Calculated properties

Compound  Space group  Case  Functional  Remark  Result  observed
monoclinic Ag5Ba2LaTe6  C2/m, #12  -  MACE-MPA-0 (machine-learned potential)  -  volume 31.9 Å³/atom  -
tetragonal F2HK  I4/mcm, #140  uniaxially strained by -0.75% along [100]  r2SCAN meta-GGA  -  calculated smallest direct gap 8.423 eV  -
Li2Au  R3m  -  rev-vdW-DF2  -  formation energy -0.24 eV/atom  -
tetragonal ordered Cd0.8Hg0.2Te  I-4, #82  -  MACE-MPA-0 (machine-learned potential)  -  formation energy -0.43 eV/atom  -
AlSn  P-6m2  -1.5% uniaxial strain along [0001]  r2SCAN meta-GGA  doubtful  energy relative to the unstrained cell 1.858 meV/atom  -
trigonal PdPtTe2  P-3m1, #164  -  GGA-PBE  -  volume 22.2 Å³/atom  -
SrTiO3  Pm-3m  on the lattice of SrHfO3  GGA-PBEsol  -  mean electron effective mass 0.62 m_e  SrTiO3 (Pm-3m): electron mass = 1.5 mₑ (a cyclotron mass, at a low temperature, by quantum oscillations, on electron-doped single crystals)
trigonal AlAuS2  P-3m1, #164  -  MACE-MPA-0 (machine-learned potential)  -  volume 17.6 Å³/atom  -
monoclinic Be3MgO4  Pm, #6  -  HSE06@PBE  -  calculated band gap 7.41 eV  -
cubic perovskite F3MnTl  -  -  TPSS  -  calculated band gap 2.01 eV  -
4H-SiC  P63mc  -0.8% uniaxial strain along [0001]  PET-OMat-S (machine-learned potential)  without LO-TO splitting  highest zone-center phonon frequency 917 cm-1  unstrained SiC (3-layer polytype, F-43m): highest zone-centre phonon = 795 cm⁻¹ (Raman)
zinc-blende ZnS  F-43m  +0.5% biaxial strain in the (001) plane  GGA-PBE  without LO-TO splitting  highest zone-center phonon frequency 275 cm-1  unstrained ZnS (F-43m): highest zone-centre phonon = 277 cm⁻¹ (Raman scattering at room temperature)